## wurtzite AlN [P63mc]
HSE06@PBE results
theoretical electronic band gap: 5.53 eV
experimental value: band gap = 6.0 eV (hexagonal)

## KZnP [#187]
HSE06@PBE results
theoretical electronic band gap: 1.70 eV

## CrB-type niobium monoboride [#63], uniaxial [010] strain of -0.5%
DFT (PBEsol) results
theoretical electronic band gap: 0.00 eV
experimental value: unstrained NbB (B_f, Cmcm): band gap = 0 eV (a metal, no gap)

## potassium sulphide (K2S) [#225]
hybrid DFT (HSE06) results
theoretical electronic band gap: 3.34 eV

## KTaO3 [Pm-3m], at 6 GPa
WC results
theoretical electronic band gap: 2.20 eV
experimental value: KTaO3 (Pm-3m) at ambient pressure: band gap = 3.5 eV (powder, diffuse reflectance)

## PbGeSeTe [#160], at the lattice parameters of PbSnSeTe
DFT (PBEsol) results
theoretical electronic band gap: 0.67 eV

## rutile-type magnesium hydride, uniaxial [110] strain of -0.5%
GW (G₀W₀@PBE) results
theoretical electronic band gap: 5.62 eV

## B2 rhodium aluminide, uniaxial [111] strain of -1%
WC results
theoretical electronic band gap: 0.00 eV

## Na2HgI4 [#111]
r²SCANh results
theoretical electronic band gap: 2.92 eV

## Al4PN3 [P-43m]
hybrid DFT (HSE06) results
theoretical electronic band gap: 0.53 eV

## ordered HgSe0.25S0.75 [#215]
DFT (PBE) results
theoretical electronic band gap: 0.00 eV

## ScZnSb [F-43m]
LDA (VWN) results
theoretical electronic band gap: 0.00 eV

## TiNbSiGe [Cmm2]
rev-vdW-DF2 results
theoretical electronic band gap: 0.00 eV

## zinc blende boron phosphide [#216], at 10 gigapascals
GW (G₀W₀@PBE) results
theoretical electronic band gap: 1.83 eV
experimental value: BP (F-43m) at ambient pressure: band gap = 2.0 eV (300 K)

## antiperovskite Ca3NSb
GW (G₀W₀@LDA) results
theoretical electronic band gap: 0.91 eV

## KNaTe [P4/nmm]
hybrid DFT (HSE06) results
theoretical electronic band gap: 2.86 eV

## zinc blende gallium antimonide, uniaxial [111] strain of +2.25%
DFT (r2SCAN) results
theoretical electronic band gap: 0.21 eV
experimental value: unstrained GaSb (zinc blende, F-43m): band gap = 0.72 eV (300 K, optical absorption)

## α-CsCl [Pm-3m], at 4.5 GPa
DFT (PBE) results
theoretical electronic band gap: 5.83 eV
experimental value: CsCl (Pm-3m) at ambient pressure: band gap = 8.1 eV

## monoclinic lanthanum niobate
DFT (PBE) results
theoretical electronic band gap: 3.58 eV
experimental value: band gap = 4.35 eV (monoclinic fergusonite, powder, UV-vis diffuse reflectance)

## Ge5Si [#156], biaxially strained by +0.75% in the (11-20) plane
optB88-vdW results
remark: doubtful: the gap is so narrow that the bands may be crossed or inverted
theoretical electronic band gap: 0.06 eV

## AlB2-type HfB2 [P6/mmm], -1.6% uniaxial strain along [0001]
DFT (PBE) results
theoretical electronic band gap: 0.00 eV
experimental value: unstrained HfB2 (P6/mmm): band gap = 0 eV (a metal, no gap)

## HfNiGe [F-43m], -1.2% biaxial strain in the (001) plane
GW (G₀W₀@PBEsol) results
theoretical electronic band gap: 1.08 eV

## half-Heusler HfPtGe [F-43m], +2% biaxial strain in the (110) plane
DFT (LDA) results
theoretical electronic band gap: 0.93 eV

## 2H-SiC [P63mc], +3% biaxial strain in the (0001) plane, other dimensions held
PBE0@PBE results
theoretical electronic band gap: 3.99 eV
experimental value: unstrained SiC (2H, P63mc): band gap = 3.2 eV